Computed values

- tetragonal Y2Ir4InGe3 (#115): GGA-PBEsol average volume per atom 18 Å3/atom
- tetragonal Au3Cu4Si (#123), at 9 GPa: GGA-PBEsol average volume per atom 13 Å3/atom
- ZnGeO3 (Amm2): WC average volume per atom 14 Å3/atom
- trigonal SnSi5CGe5 (#156): GFN1-xTB (tight binding) average volume per atom 22 Å3/atom
- hcp Ta (P63/mmc): SCAN average volume per atom 18 Å3/atom; vs experiment: Ta (P-421m): volume = 18.44 Å³/atom (295 K, diffraction)
- tetragonal BeCd2S2Se (#107): GGA-PBEsol average volume per atom 19 Å3/atom
- tetragonal LaFeCN (#129), at 20 GPa: OFR2 average volume per atom 11 Å3/atom
- 1T-tantalum disulfide, +2% uniaxial strain along [11-20]: rev-vdW-DF2 average volume per atom 19 Å3/atom; vs experiment: unstrained TaS2 (Fmm2): volume = 35.06 Å³/atom (diffraction)